Computed values

Task: estimate the hybrid DFT (HSE06) result for Al₈CuSi₇O₂₈ in P1.
Answer: calculated band gap 1.84 eV

Task: estimate the hybrid DFT (HSE06) result for WLi₄O₅ in I4.
Answer: calculated band gap 4.76 eV
Experiment gives WLi4O5 (P-1) a band gap of 4.12 eV (powder, UV-Vis diffuse reflectance).

Q: What does r²SCAN+rVV10 give for ordered CdTe₀.₅S₀.₅ in Pmc2₁?
A: The calculated band gap is 1.06 eV.

Q: What does DFT (r2SCAN) give for Fe3AlC in R-3m?
A: The calculated band gap is 0.00 eV.

Q: What does DFT (r2SCAN) give for Ga₅Rh₃Er₂ in Ibam (remark: 4f levels left out)?
A: The calculated band gap is 0.00 eV.

Q: What does r²SCANh give for ZnMgSeS in P3m1?
A: The calculated band gap is 3.19 eV.

Task: estimate the DD-r²SCANH with spin-orbit coupling result for ordered Mg₀.₅Zn₀.₅O in P3m1.
Answer: calculated band gap 4.98 eV
Experimentally, Mg0.5Zn0.5O (alloy, P63mc) has a band gap of 4.5 eV (film).

Task: estimate the HSE06+D3 result for Ga₄GeSb₂Te in I-42m.
Answer: calculated band gap 0.96 eV